First-principles data

formula; space group; system; experiment; theory; remark; result
zinc-blende SiGe; -; -1.2% biaxial strain in the (110) plane; -; DFT-LDA; -; calculated smallest direct gap 1.187 eV
CuNi; Cmmm; -; -; LAK; -; mean Fermi velocity 3.516 10⁵ m/s
CuPt-ordered Ga2PAs; -; -; -; DFT (PBE); without LO-TO splitting; highest zone-center phonon frequency 337 cm⁻¹
Ca3O2Se; P-3m1; -; -; DFT (PBEsol); -; "hole mass (harmonic mean over directions) 0.516 m_e; shear modulus (Hill average) 53.33 GPa; Young's modulus (Hill average) 131.9 GPa; elastic constant C11 147.3 GPa; elastic constant C12 54.10 GPa"
GeBiGaTe4; I-4m2; -; -; PET-OMat-S (machine-learned potential); -; formation energy 0.0 eV per atom
alpha-magnesium chloride; R-3m; at 1 GPa; -; BLYP+D3(BJ); -; lowest optical phonon at the zone centre (negative if imaginary) 171.4 cm⁻¹
SnZrPb2O6; R3m; -; -; DFT (PBEsol); -; calculated band gap 2.9 eV
Al2PAs; P3m1; -; -; DFT-LDA; -; "lattice constant a 3.911 Å; lattice constant c 19.15 Å; density 3.139 g/cm³; mean distance to the nearest neighbour 2.381 Å; shortest distance from Al to another atom 2.354 Å"
SnRbCsF6; P-3m1; P-3m1 order with 100% unlike pairs; -; SevenNet-l3i5+D3(BJ) (machine-learned potential); -; "shear modulus (Hill average) 11.49 GPa; Young's modulus (Hill average) 29.79 GPa; highest zone-centre vibration of the computed cell 534.2 cm⁻¹; energy relative to the P3m1 order -0.112 meV/atom"
MoZrP2; Imm2; +1% uniaxial strain along [001]; -; DFT (PBE); -; density of states within about 0.2 eV of the Fermi level 0.293 states/eV per atom
WV2P3; P-62c; -; -; LAK; -; calculated band gap 0.0 eV
Sn4WTi; Fdd2; +4.5% biaxial strain in the (001) plane; -; DFT (PBE); -; volume 23 Å³ per atom
HfSi2C3; P63mc; on the lattice of TiSi2C3; -; HSE03; -; calculated band gap 1.5 eV
Ca4CI4; I4/mmm; -; -; SevenNet-l3i5 (machine-learned potential); -; formation energy -1.0 eV per atom
PdCs2F6; Fm-3m; -1% uniaxial strain along [111]; -; WC; -; "hole mass (harmonic mean over directions) 4.068 m_e; energy relative to the unstrained cell 0.121 meV/atom; uniaxial stress, positive in tension -0.199 GPa"
zinc-blende hafnium carbide; F-43m; -; "HfC (B1 NaCl, Fm-3m): shear modulus 193 GPa; HfC (Fm-3m): Young's modulus 428 GPa (nanoindentation)"; DFT (PBEsol); -; "shear modulus (Hill average) 21.52 GPa; Young's modulus (Hill average) 61.89 GPa; elastic constant C11 172.2 GPa; elastic constant C12 164.4 GPa; elastic constant C44 54.49 GPa"
Ga6PAs5; Cm; -; -; HSE06 hybrid DFT; -; calculated smallest direct gap 1.562 eV
Ba2ZrTiO6; P4/mmm; +2% uniaxial strain along [110]; -; DFT (PBE); -; "energy relative to the unstrained cell 3.995 meV/atom; uniaxial stress, positive in tension 4.670 GPa"
Hf2ZrTiO8; Pm; +4.5% biaxial strain in the (010) plane; -; DFT (PBEsol); -; "lattice constant a 5.563 Å; lattice constant b 3.298 Å; lattice constant c 7.912 Å; density 7.376 g/cm³; mean distance to the nearest neighbour 2.028 Å; shortest distance from Ti to its first shell of neighbours 1.913 Å"
ScAl4BN6; P3m1; -; -; SevenNet-0 (machine-learned potential); -; volume 10 Å³ per atom
YScAl2O6; I-42m; -; -; SevenNet-l3i5 (machine-learned potential); -; lowest optical phonon at the zone centre (negative if imaginary) -231.3 cm⁻¹
trigonal selenium; -; -; band gap 1.8 eV (298 K); LDA (VWN); -; calculated band gap 0.4 eV
MnCo3; Pm-3m; +0.5% biaxial strain in the (001) plane; -; MACE-MPA-0 (machine-learned potential); -; volume 11 Å³ per atom
wurtzite aluminum nitride; P63mc; -; C44 125 GPa (wurtzite, 298 K); PET-MAD-S 1.6 (machine-learned potential); -; elastic constant C44 117.7 GPa
GeSi5N8; Pm; +3% biaxial strain in the (001) plane; -; DFT (PBEsol); -; "longest distance from N to its first shell of neighbours 1.855 Å; strain normal to the (001) plane -2.260 %"
GaInTe3; C2/m; -; -; DFT (PBE); doubtful; density of states within about 0.2 eV of the Fermi level 0.258 states/eV per atom
B82 InNi2; -; -; -; LAK; doubtful; density of states within about 0.2 eV of the Fermi level 0.609 states/eV per atom
MoWCSi; P3m1; -; -; r2SCAN meta-GGA; -; volume 12 Å³ per atom
zirconium monosilicide; Pm-3m; -; ZrSi (Cmcm): volume 17.49 Å³/atom (diffraction); revPBE; -; volume 19 Å³ per atom
CuCo; P-6m2; -; -; DFT-LDA; -; net magnetic moment 0.7 μB per atom
InGa2N3; Cm; -; -; GFN1-xTB (tight binding); -; volume 14 Å³ per atom
H2InTiO4; Pm; on the lattice of H2InCrO4; -; DFT (PBE); -; "mean distance to the nearest neighbour 1.406 Å; mean distance from the Ti site to its 6 nearest neighbours 2.069 Å"